DFT results

1. LiBiHf$_2$O$_6$ (space group P4/mmm): PBE crystallographic density D$_x$ 8.012 g/cm³, mean nearest-neighbour distance 2.212 angstrom, lattice parameter along the a axis 4.093 angstrom, c-axis lattice parameter 8.276 angstrom, Hf-site bond length averaged over the 6 nearest neighbours 2.065 angstrom
2. hafnium titanate (space group P$\bar{4}$m2): mBJ calculated band gap 3.35 eV [observed: HfTiO4 (orthorhombic, Pbcn): optical gap 3.42 eV (film, annealed, indirect allowed transition, XPS Hf:Ti 0.38:0.62, optical absorption)]
3. cubic SrVO3 (space group Pm-3m), no spin: PW91 density of electronic states g(E) within roughly 0.4 eV on either side of the Fermi level 0.341 states/eV per atom
4. MgCdSn2O4 (space group Pm): PBE+D3(BJ) calculated E$_g$^dir 1.176 eV
5. SnGe2SiO8 (space group Pmmm), -2% uniaxial strain along [010]: MACE-MPA-0+D3(BJ) (machine-learned potential) mean atomic volume 9.7 Å³/atom
6. MgLaAlO4 (space group I4mm): SCAN formation enthalpy -2.78 eV atom⁻¹
7. NiAs-type molybdenum mononitride (space group P6$_3$/mmc), +4.5% shear strain between [0001] and [11-20]: PBEsol density of electronic states g(E) within roughly 0.2 eV on either side of the Fermi level 0.469 states/eV per atom, average Fermi velocity 6.824 10⁵ m/s, strain energy per atom 18.64 meV atom⁻¹, τ$_{shear}$ 13.39 GPa
8. MnP-type FeP (space group Pnma), +4.5% biaxial strain in the (001) plane, other dimensions held: PBEsol largest atomic spin magnetic moment 0.749 μB, strain energy per atom 63.98 meV atom⁻¹, mean in-plane stress (negative in compression) 18.58 GPa [observed: unstrained FeP (MnP-type orthorhombic, helimagnetic, Pnma): ordered moment 0.37 μB (for Fe, neutron diffraction)]
9. Zn$_6$CN$_2$Te (space group Pmn2$_1$): PET-MAD-S 1.6 (machine-learned potential) Hill-averaged shear modulus G$_H$ 17.09 GPa, polycrystalline Young's modulus (Hill) 41.18 GPa, Hill-averaged Poisson ratio 0.205, longitudinal wave velocity of the polycrystalline aggregate 3.013 km/s, S-wave velocity of the polycrystalline material 1.836 km/s, Θ$_D$ (elastic) 228.9 K
10. cubic Ba$_2$BiTaO$_6$, +1.6% biaxial strain in the (001) plane: PET-OMAD-S (machine-learned potential) mean atomic volume 16.1 Å³/atom
11. TaNb$_3$Se$_6$ (space group Pm), -1% biaxial strain in the (001) plane: PBEsol lattice parameter along the a axis 6.442 angstrom, cell length b 3.339 angstrom, c-axis lattice parameter 9.195 angstrom, crystallographic density D$_x$ 8.055 g/cm³, mean nearest-neighbour distance 2.560 angstrom, shortest bond length from Nb to its first coordination sphere 2.505 angstrom
12. CuTe$_2$Cl, isolated sheet, +2.4% biaxial strain in its plane: PBEsol mean nearest-neighbour distance 2.411 angstrom, thickness excluding van der Waals radii 2.654 angstrom, shortest bond length from Te to its first coordination sphere 2.520 angstrom, longest Te–neighbour distance in the first coordination sphere 2.861 angstrom
13. bcc iron (space group Im$\bar{3}$m), +1.2% uniaxial strain along [001]: LAK calculated band gap 0.00 eV [observed: unstrained Fe (Im-3m): band gap 0 eV (a metal, no gap)]
14. TiW$_6$ (space group Fmmm), +2.4% biaxial strain in the (001) plane, other dimensions held: EAM (force field) strain energy per atom 33.77 meV atom⁻¹, mean in-plane stress (negative in compression) 13.14 GPa
15. lithium oxide (space group Pn$\bar{3}$m): GW (G0W0 from PBE) calculated E$_g$^dir 4.990 eV
16. PrZn$_5$ (space group P6/mmm): PBE spin polarization near the Fermi level 66.65 %, largest atomic spin magnetic moment 2.070 μB
17. tetragonal perovskite strontium hafnate: r2SCAN calculated E$_g$^dir 4.661 eV [observed: SrHfO3 (Pnma): band gap 6.1 eV (film, spectroscopic ellipsometry)]
18. Ca3PCl3 (space group Pm-3m): PBEsol calculated band gap 1.66 eV
19. NaLi$_2$Sb (space group Fm$\bar{3}$m): PBEsol (remark: without LO-TO splitting) highest-frequency Γ mode without LO–TO splitting 303 1/cm
20. PtSTe (space group P$\bar{6}$m2): PBE+D3(BJ) formation enthalpy -0.01 eV atom⁻¹
21. SnGe (space group Fmmm), +3.6% shear strain between [100] and [010]: r2SCAN density of electronic states g(E) within roughly 0.2 eV on either side of the Fermi level 0.351 states/eV per atom, average Fermi velocity 9.335 10⁵ m/s, strain energy per atom 2.592 meV atom⁻¹, τ$_{shear}$ 1.124 GPa
22. Zr$_3$Si$_3$N$_8$ (space group P$\bar{6}$): BLYP calculated band gap 2.17 eV
23. Ga$_3$AlP$_3$As (space group Cm), -1.5% biaxial strain in the (010) plane: GFN1-xTB (tight binding) mean atomic volume 22.0 Å³/atom
24. GeSi7 (space group R3m), +1.6% biaxial strain in the (0001) plane: PBE average electron effective mass 0.28 m₀
25. TaW4 (space group C2/m), -1.2% biaxial strain in the (001) plane: PBEsol mean atomic volume 15.8 Å³/atom
26. Ca$_3$Zr$_3$In$_2$N$_2$ (space group P$\bar{4}$m2): PET-MAD-S 1.6 (machine-learned potential) elastic tensor component C$_{44}$ 60.28 GPa
27. Sn$_2$GeSiO$_8$ (space group Cmm2), -1.2% biaxial strain in the (010) plane: PBEsol longest Si–neighbour distance in the first coordination sphere 1.868 angstrom, lattice strain perpendicular to the (010) planes 0.465 %
28. wurtzite ZnSe (space group P63mc), -1% biaxial strain in the (0001) plane: PET-MAD-S 1.6 (machine-learned potential) strain energy per atom 1.797 meV atom⁻¹, mean in-plane stress (negative in compression) -1.282 GPa
29. CdHgTe$_2$ (space group P3m1), +1% uniaxial strain along [11-20]: PBE mean atomic volume 37.3 Å³/atom
30. Mo$_2$Co (space group Fm$\bar{3}$m): PBEsol mean atomic volume 15.1 Å³/atom
31. TiNb$_3$Ru$_4$ (space group Cmmm): PBE formation enthalpy -0.35 eV atom⁻¹
32. Cu$_2$InAlO$_4$ (space group P$\bar{3}$m1), on the lattice of Cu2InGaO4: GW (G0W0 from PBEsol) calculated E$_g$^dir 2.205 eV